Calculated properties

r2SCAN meta-GGA predicts that SrAg2Te2(10-11) (#164) (14.2 Å film) has an E_vac − E_CBM of 2.98 eV.
LAK predicts that Ca3PBrCl2 (P4/mmm) has an E_f of -2.26 eV per atom.
WC predicts that nickel-site palladium (9-fold site) in a sheet of TaNi2Te3 (1 in 12) (remark: doubtful: it includes the strain energy of another functional's geometry) has a substitution energy E_sub of 0.06 eV.
MACE-MPA-0 (machine-learned potential) gives ZrCoSi (#11) (remark: without LO-TO splitting) a highest optical phonon frequency at Γ of 408 cm⁻¹.
HISS gives Ba4SbTe2Br(100) (#139) (10.3 Å film) a calculated minimum direct band gap of 1.366 eV.
DFT (PBEsol) gives CeSF (cerium fluorosulfide) (#129) a cell volume per atom of 17.4 Å³/atom. Experimentally, it has a volume of 18.45 Å³/atom (diffraction).
r2SCAN meta-GGA predicts that gallium-site cadmium in Ga2Al (#123) (1 in 36) has a D(E) averaged from about 0.4 eV below to about 0.4 eV above EF of 0.358 states/eV per atom.
DFT (PBEsol) gives RuRh3(0001) (#194) (6.5 Å film) an electron work function of 5.35 eV.